DFT results

Calculations on Dy2Fe3Pd9P7 (Pm) with DFT (PBE) yield an a-axis lattice constant of 9.717 Å, a unit cell dimension b of 3.886 Å, a unit cell dimension c of 9.747 Å and a conventional unit-cell parameter β of 119.6 degrees. With DFT (PBEsol), we obtain for Ru (Fm-3m) a mean atomic volume of 13.4 Å³/atom. In experiments on Ru (P63/mmc), the volume is 13.57 Å³/atom (diffraction). With GW (G0W0@PBE), we obtain for ScAlN2 (scandium aluminum nitride) (P3m1) (+2.4% strain applied along the [11-20] axis) a calculated band-gap energy of 4.04 eV. With DFT (PBEsol), we obtain for SnSiO4 (P21) (-1.5% uniaxial strain along [001]) a calculated band-gap energy of 3.10 eV. With PBE0@PBE, we obtain for SrCdF4 (R-3m) (at 4 GPa) a calculated minimum direct band gap of 7.641 eV. Calculations on BiSbSeTe2 (C2/m) (ordered C2/m structure with 67% unlike-atom pairs) with PBE+D3 yield a ΔEf of -0.27 eV per atom. Calculations on Cd3GaN (cadmium gallium nitride) (Pm-3m) with PET-OMAD-S (machine-learned potential) yield a G_VRH of 14.96 GPa, a polycrystalline Young's modulus (Hill) of 42.03 GPa, an elastic stiffness constant C11 of 104.0 GPa, an elastic stiffness constant C12 of 58.21 GPa, an elastic stiffness constant C44 of 11.18 GPa and a VRH Poisson's ratio of 0.405. Calculations on TaPbSe2 (tantalum lead selenide) (P-6m2) with PW91 yield a ΔEf of -0.68 eV per atom.